Simulation summary

NiPS3 (space group C2/m) was studied in rev-vdW-DF2, where its mean atomic volume equals 18.2 Å^3/atom. Within r²SCAN+D3, tetragonal thallium monoselenide (space group I4/mcm, No. 140) is found to have a mean atomic volume of 28.5 Å^3/atom. When TlSe (I4/mcm) is measured, the volume is 28.02 Å³/atom (diffraction). BaAg2SnS4 (space group I222, No. 23) was studied in RPBE, where its mean atomic volume equals 28.0 Å^3/atom. Measurements on it find a volume of 24.78 Å³/atom (diffraction). rock-salt europium selenide was studied in r²SCAN+rVV10, where its mean atomic volume equals 28.1 Å^3/atom. As measured, it has a volume of 29.66 Å³/atom (diffraction). FeSi2 (iron disilicide) (space group Cmce, No. 64) was studied in r2SCAN, where its mean atomic volume equals 12.2 Å^3/atom. Experimentally, FeSi2 (Cmce) has a volume of 12.54 Å³/atom (diffraction). Within optB86b-vdW, MnBr2 (manganese bromide) (space group P-3m1, No. 164) is found to have a mean atomic volume of 26.2 Å^3/atom. Within r²SCAN+D3, rock-salt vanadium monoxide (space group Fm-3m, No. 225) is found to have a mean atomic volume of 9.6 Å^3/atom. Measurements on it find a volume of 8.74 Å³/atom (diffraction). rock-salt barium sulfide was studied in PBEsol, at 300 K with vibrations, on the crystal relaxed again in that, where its mean atomic volume equals 32.1 Å^3/atom. As measured, it has a volume of 32.58 Å³/atom (diffraction).